Calculations on B$_2$S$_2$O$_9$ (C2) with r²SCAN+D3(BJ) yield a cell volume per atom of 11 Å³/atom.
With HSE12s, we obtain for Ti$_2$ZnGe$_3$ (Amm2) (biaxial ε$_∥$ = +1%, (100) plane) a cell volume per atom of 16 Å³/atom.
With HSEsol, we obtain for NbVN$_2$ (Pmm2) (SL with (m, n) = (1, 1)) a cell volume per atom of 9 Å³/atom.
Calculations on La$_2$EuCaMg$_2$ (I4/mmm) with HSE06 hybrid DFT yield a cell volume per atom of 36 Å³/atom.
With DFT (PBEsol), we obtain for CaBr$_4$ (P$\bar{1}$) a cell volume per atom of 31 Å³/atom.
Calculations on Ti3NbCu2Al6 (R3m) with r2SCAN meta-GGA yield a cell volume per atom of 15 Å³/atom.
Calculations on AgIn2NiBi2 (F222) with BEEF-vdW yield a cell volume per atom of 24 Å³/atom.
Calculations on BaMg3Te4 (P63/mmc) with r2SCAN meta-GGA yield a cell volume per atom of 30 Å³/atom.
Calculations on wurtzite zinc telluride (+0.75% uniaxial strain parallel to [11$\bar{2}$0]) with DFT (PBEsol) yield a cell volume per atom of 28 Å³/atom. Experimentally, unstrained ZnTe (P63mc) has a volume of 27.59 Å³/atom (diffraction).
With DFT (PBEsol), we obtain for Zr$_2$CN (P6$_3$/mmc) a cell volume per atom of 13 Å³/atom.
With PET-OMAD-S+D3(BJ) (machine-learned potential), we obtain for BeH$_2$ (beryllium hydride) (I$\bar{4}$2d) (-3.6% uniaxial strain parallel to [100]) a cell volume per atom of 7 Å³/atom. Measurements on unstrained BeH2 (Ibam) find a volume of 8.09 Å³/atom (diffraction).
With HSE06 hybrid DFT, we obtain for InAlPAs (Pmm2) (+1.5% uniaxial strain parallel to [001]) a cell volume per atom of 24 Å³/atom.
With r2SCAN meta-GGA, we obtain for Cd2V2O7 (C2/m) a cell volume per atom of 14 Å³/atom. Experimentally, Cd2V2O7 (P-1) has a volume of 12.79 Å³/atom (296 K, diffraction).
With DFT (PBEsol), we obtain for OsPt$_5$ (Cmmm) a cell volume per atom of 15 Å³/atom.
With HSE06 hybrid DFT, we obtain for ScAl$_2$ (P6$_3$/mmc) a cell volume per atom of 18 Å³/atom.
Calculations on GaAlN2 (R3m) (+0.5% uniaxial strain along [11-20]) with PET-OMat-S (machine-learned potential) yield a cell volume per atom of 11 Å³/atom.
With r2SCAN meta-GGA, we obtain for NbPd2 (Fmmm) a cell volume per atom of 16 Å³/atom.
Calculations on Hf$_4$TaW$_3$Si$_4$ (I$\bar{4}$2m) (biaxial ε$_∥$ = -0.75%, (001) plane) with r2SCAN meta-GGA yield a cell volume per atom of 17 Å³/atom.
With PET-MAD-S 1.6 (machine-learned potential), we obtain for CaHfN2 (P4/nmm) a cell volume per atom of 16 Å³/atom.
With DFT (PBEsol), we obtain for CsRbLi$_2$Te$_2$ (P4mm) a cell volume per atom of 33 Å³/atom.
With DFT-LDA, we obtain for InAlSb2 (Pmm2) a cell volume per atom of 31 Å³/atom.
With DFT (PBEsol), we obtain for HfPd$_3$ (Pm$\bar{3}$m) a cell volume per atom of 15 Å³/atom. Experimentally, HfPd3 (P63/mmc) has a volume of 15.57 Å³/atom (diffraction).
With DFT (PBEsol), we obtain for Nb$_3$VW$_2$ (P3m1) a cell volume per atom of 16 Å³/atom.
With DFT (PBEsol), we obtain for Ti$_3$Pt$_2$Ga (P4/mmm) a cell volume per atom of 15 Å³/atom.